| formula | symmetry | system | functional | remark | result | observed |
|---|---|---|---|---|---|---|
| AgO3Pt | Cc, No. 9 | - | DFT-r2SCAN | - | E_form -0.24 eV atom⁻¹ | - |
| Fe3O2F5 | C2 | - | r²SCAN+U | - | calculated direct band gap 2.57 eV | - |
| Mn3O2F2 | C2 | - | r²SCAN+U | - | E_form -2.32 eV atom⁻¹ | - |
| NiAs-type manganese selenide | P6_3/mmc, No. 194 | - | DFT-PBE | - | density ρ 5.65 g/cc; atomization energy per atom 3.49 eV atom⁻¹ | MnSe (Fm-3m): density 5.55 g/cm³ (288 K), cohesive energy 680 kJ/mol (heats of formation) |
| CrF4Rb2 | Cmce, No. 64 | - | r²SCAN+U | the magnetic order is undecided | site magnetic moment (max.) 3.10 μ_B; saturation magnetisation μ_0M_s 0.37 T; energy of the lowest non-ferromagnetic order relative to the ferromagnetic state 0.0 meV per magnetic atom | - |
| GeReTa | Ima2, No. 46 | compare: mixture | PBEsol against the same mixture | - | energy above the competing phase assemblage at the GGA-PBEsol level 46 meV/atom | - |
| antiperovskite HLi3S | - | - | DFT-PBE | - | total magnetic moment per atom 0.00 μB/atom | - |
| tetrarooseveltite (bismuth arsenate) | - | start: r²SCAN | G0W0 from r²SCAN | - | minimum over k of Ec(k) − Ev(k) in r2SCAN-based G0W0 4.92 eV; direct QP gap minus fundamental QP gap (G_0W_0 from r2SCAN) 0.12 eV | - |
| AcGa4 | I4/mmm, No. 139 | - | DFT-r2SCAN | - | E_form -0.55 eV atom⁻¹ | - |
| CeCo3Mn2P3 | Cmcm, No. 63 | - | DFT-PBE | - | calculated VBM–CBM gap 0.00 eV | - |
| Mn2CoIn | Imm2 | - | DFT-r2SCAN | - | total magnetic moment per atom 0.00 μB/atom | Mn2CoIn (F-43m): saturation moment per atom 0.475 μB (polycrystal, 5 K, SQUID) |
| Cr2F7Rb | P4/mmm, No. 123 | - | r²SCAN+U | - | density ρ 3.59 g/cc; signed distance to the hull of all other phases (positive above) 25 meV/atom | - |